Calculated properties

In the lab, BiSCl (Pnma) shows a = 7.751, b = 3.995, c = 9.992 Å (diffraction, on the paper's own axes) and a density of 6.04 g/cm³ (298 K, X-ray). According to PBE+D3(BJ), demicheleite-(Cl) (BiSCl) has a cell length a of 7.778 Å, a cell length b of 3.986 Å, a lattice constant c of 9.745 Å, a mass per unit volume of 6.079 g/cm³, an average distance from each atom to its closest neighbor of 2.729 Å and a shortest Bi–neighbor distance in the first coordination shell of 2.634 Å.
In experiments on InP (F-43m), the volume is 25.03 Å³/atom (diffraction). According to r2SCAN, InP has a V/N of 25.8 Å³/atom.
At the MACE-MPA-0 (machine-learned potential) level, SrTi2GeO6 [P4/mmm] shows a bulk modulus B of 169 GPa.
In experiments on PbAs2S4 (Pnma), the volume is 23.16 Å³/atom (diffraction). According to PBE, orthorhombic PbAs<sub>2</sub>S<sub>4</sub> [Pnma, no. 62] has a V/N of 23.5 Å³/atom.
According to HSE06@PBE, orthorhombic ordered Sn<sub>0.5</sub>Ge<sub>0.5</sub>O<sub>2</sub> [Pmn2<sub>1</sub>, no. 31] (-0.8% biaxial strain parallel to (001)) has a theoretical band gap E<sub>g</sub> of 2.48 eV.
At the PBE level, mu-Fe<sub>7</sub>Nb<sub>6</sub> ((0001) biaxial strain, ε<sub>∥</sub> = +2%, ε<sub>⊥</sub> = 0) shows a net magnetization of 0.70 μB/atom.
At the MACE-MPA-0 (machine-learned potential) level, MgZnSe2 [P3m1] (-1% uniaxial strain along [1-100]) shows a V/N of 25.4 Å³/atom.
At the LDA level, NiCo2Ge2 [P3m1] shows a DOS near E<sub>F</sub> (about ±0.2 eV) of 0.820 states/eV per atom.
According to PBEsol, CoNi3Ge2Si2 [Pm] (on the lattice of CoPt3Ge2Si2) has a theoretical band gap E<sub>g</sub> of 0.00 eV.
At the HSEsol level, trigonal TiGeSi<sub>2</sub>O<sub>8</sub> [P3m1, no. 156] shows a theoretical minimum direct energy gap of 6.323 eV.
At the PET-OMat-S (machine-learned potential) level, trigonal Ni<sub>2</sub>NCl [P3m1, no. 156] shows a V/N of 13.4 Å³/atom.
According to EAM (force field), cubic AuFe<sub>3</sub> [Pm-3m, no. 221] has a V/N of 12.9 Å³/atom.
At the r²SCAN+D3(BJ)-ATM level, Ge3Si3N8 [Cc] (+2% biaxial strain in the (100) plane) (remark: doubtful) shows a hole effective mass (harmonic mean over directions) of 1.604 mₑ.
According to PBE, La2Sc2FeRh [Pnma] has a V/N of 23.3 Å³/atom.
According to PBEsol, tetragonal TiHfSr<sub>2</sub>O<sub>6</sub> [I4/m, no. 87] (-1.5% biaxial strain parallel to (001)) (remark: doubtful) has a hole effective mass (harmonic mean over directions) of 1.963 mₑ.
At the PET-OMAD-S (machine-learned potential) level, Ga7AlP2As6 [R3] shows a V/N of 20.2 Å³/atom.
At the PBE0@PBE level, monoclinic GaY<sub>2</sub>N<sub>3</sub> [Cm, no. 8] shows a theoretical band gap E<sub>g</sub> of 3.47 eV.
At the PBEsol level, tetragonal ordered In<sub>0.5</sub>Al<sub>0.5</sub>N [P4/mmm, no. 123] shows a VRH shear modulus G of 136.7 GPa, an aggregate Young's modulus Y (VRH) of 337.4 GPa, an elastic stiffness constant C<sub>11</sub> of 421.7 GPa, an elastic stiffness constant C<sub>12</sub> of 64.85 GPa and an elastic stiffness constant C<sub>13</sub> of 148.2 GPa.
At the HSE06@PBE level, monoclinic Li<sub>4</sub>H<sub>3</sub>O<sub>3</sub>Cl [P2<sub>1</sub>/m, no. 11] shows a theoretical minimum direct energy gap of 6.406 eV.
Measurements on AlYO3 (perovskite, Pnma) find a formation enthalpy of -1813.4 kJ/mol (298 K). At the r2SCAN level, rhombohedral AlYO<sub>3</sub> [R32, no. 155] (remark: doubtful: it includes the strain energy of another functional's geometry) shows a formation enthalpy of -3.43 eV per atom.
At the PBEsol level, AsNiO3 [R-3c] (remark: not the ground state) shows a mass per unit volume of 5.672 g/cm³, an average distance from each atom to its closest neighbor of 1.847 Å, a cell length a of 5.180 Å, a lattice constant c of 13.73 Å and an average nearest-neighbor distance at the 9-coordinate As site of 2.497 Å.
According to PBE, cubic PtMnAs [F-43m, no. 216] has a mass per unit volume of 9.946 g/cm³, an average distance from each atom to its closest neighbor of 2.602 Å, a cell length a of 6.009 Å and an average nearest-neighbor distance at the 4-coordinate As site of 2.602 Å.
At the PBEsol level, tetragonal ordered In<sub>0.5</sub>Al<sub>0.5</sub>P [P-4m2, no. 115] (-0.5% biaxial strain parallel to (001)) shows a V/N of 22.7 Å³/atom.
At the PBE level, trigonal Co<sub>2</sub>MgO<sub>3</sub> [P3m1, no. 156] (remark: not the ground state) shows a theoretical band gap E<sub>g</sub> of 0.00 eV.